Computed values

PBEsol predicts that V2TiLiO6 (Cm) ((100) biaxial strain, ε = -2.4%) has a maximum site-projected spin moment of 1.376 Bohr magnetons, a strain-induced change in total energy of 2.784 meV/atom and a direction-averaged in-plane stress σip (positive for tension) of -2.780 GPa. PBEsol gives Ru4GeSi3 (R3) a C33 of 396.2 GPa, a C44 of 95.82 GPa, a Voigt-Reuss-Hill Poisson ratio ν_VRH of 0.296, a speed of sound (longitudinal, polycrystalline) of 6.391 km/s, an isotropic aggregate VS of 3.443 km/s and a ΘD (elastic) of 483.9 K. LDA gives In5N2As3 (C2) an enthalpy of formation of -0.11 eV per atom. PBE gives Mg7ZnO8 (P2/m) (at 3 GPa) a directionally averaged hole effective mass (harmonic mean) of 2.463 m_e. PBE predicts that Fe3Au3O8 (R32) (-1% biaxial strain in the (0001) plane) has an εzz (z normal to the (0001) plane) of 1.320 %. PBE+U gives Mn2ScLiO4 (P4/nmm) a maximum site-projected spin moment of 4.510 Bohr magnetons. rSCAN predicts that Ir3Ru3MoTi (P4mm) has a D(E) averaged from about 0.2 eV below to about 0.2 eV above EF of 0.793 states/eV per atom. PBEsol predicts that HfSnS4 (Cmmm) (-0.75% uniaxial strain along [100]) has a unit-cell parameter a of 8.393 Å, a b of 8.580 Å, a cell parameter along the c axis of 3.737 Å, a mass density of 5.251 g/cm³, a nearest-neighbor distance averaged over all atoms of 2.500 Å and a minimum first-shell distance around S of 2.498 Å. PBEsol gives elemental ruthenium a volume of 13.3 A^3/atom. In the lab, it shows a volume of 13.55 Å³/atom (diffraction). CHGNet 0.3.0+D3(BJ) (machine-learned potential) predicts that InSc3N4 (Pm-3m) ((001) biaxial strain, ε = -0.8%) has a volume of 11.3 A^3/atom. r2SCAN gives Cr3Li2SbO8 (R-3m) a net magnetization of 0.00 μB/atom. PET-OMat-S (machine-learned potential) gives Ti5C2N3 (I4/mmm) (+3% axial strain along [001] at fixed cross-section) a strain-induced change in total energy of 12.38 meV/atom and an axial stress under uniaxial loading (tensile positive) of 12.67 GPa. GFN1-xTB (tight binding) predicts that GeSi2 (P-3m1) (+2.4% axial strain along [1-100] at fixed cross-section) (remark: without LO-TO splitting) has a highest optical phonon frequency at Γ of 415 cm-1. PBE predicts that ZnCdMgTe3 (P3m1) has a me* of 0.10 m_e. r2SCAN+rVV10 gives Si3GeSn2 (Imm2) (ε_[010] = +1.5%, uniaxial) a D(E) averaged from about 0.2 eV below to about 0.2 eV above EF of 0.059 states/eV per atom. r2SCAN predicts that MoTi (Cmmm) ([100]–[010] shear strain: +3.38%) (remark: without LO-TO splitting) has a highest optical phonon frequency at Γ of 236 cm-1. PBE gives NiPd (R-3m) (optimized from the CuPt prototype) an enthalpy of formation of 0.06 eV per atom. PET-OMat-S (machine-learned potential) gives W2C (P-31m) a volume of 12.7 A^3/atom. r2SCAN+rVV10 predicts that AsMnO3 (I4mm) has a net magnetization of 0.19 μB/atom. PBE predicts that zinc-blende germanium carbide has a computed band gap of 1.66 eV. PBE predicts that Ge2COS (Cc) (-0.75% biaxial strain in the (001) plane) has a distance from C to its farthest first-shell neighbor of 1.893 Å and an εzz (z normal to the (001) plane) of 0.128 %. PBEsol predicts that sodium orthoplumbate (P-1) (remark: doubtful) has a directionally averaged hole effective mass (harmonic mean) of 1.547 m_e. SevenNet-l3i5 (machine-learned potential) predicts that NiCo2RuSi8 (P4/mmm) has a volume of 13.5 A^3/atom. HSE06@PBE predicts that Hf2CaBaO6 (P4/mmm) (in the BaPbHf2O6 lattice) has a computed lowest direct bandgap of 5.749 eV. PBE predicts that YZr2Ni3Al3 (Amm2) has a computed band gap of 0.00 eV. GW (G0W0@PBE) gives GeTiO4 (P-4m2) (in the GeSnO4 lattice) a computed lowest direct bandgap of 2.543 eV. PBE gives Fe4TmB (P6/mmm) a unit-cell parameter a of 5.023 Å and a cell parameter along the c axis of 7.016 Å. In experiments on Fe4TmB (P6/mmm), a = 5.031 Å (CeCo4B type, 298 K). PBEsol predicts that CoFe (Cmmm) (+3% uniaxial strain along [100]) has a unit-cell parameter a of 2.873 Å, a b of 3.955 Å, a cell parameter along the c axis of 3.910 Å, a mass density of 8.580 g/cm³, a nearest-neighbor distance averaged over all atoms of 2.426 Å and a minimum first-shell distance around Fe of 2.426 Å. In experiments on unstrained CoFe (wairauite, Pm-3m), the density is 8.2 g/cm³. LDA predicts that BeTeO4 (I-4) has a me* of 0.59 m_e. PBEsol predicts that InAl3As4 (Cm) (-1% uniaxial strain along [001]) has a strain-induced change in total energy of 0.745 meV/atom and an axial stress under uniaxial loading (tensile positive) of -0.945 GPa. PBE predicts that InGaO3 (R32) (-2.25% biaxial strain in the (10-10) plane, other dimensions held) has a nearest-neighbor distance averaged over all atoms of 2.019 Å, a minimum first-shell distance around O of 1.961 Å and a distance from O to its farthest first-shell neighbor of 2.089 Å. PET-OMat-S (machine-learned potential) gives Pd4LaCaGe4 (C2/m) a lowest optical phonon frequency at Γ (imaginary shown as negative) of 38.15 cm-1.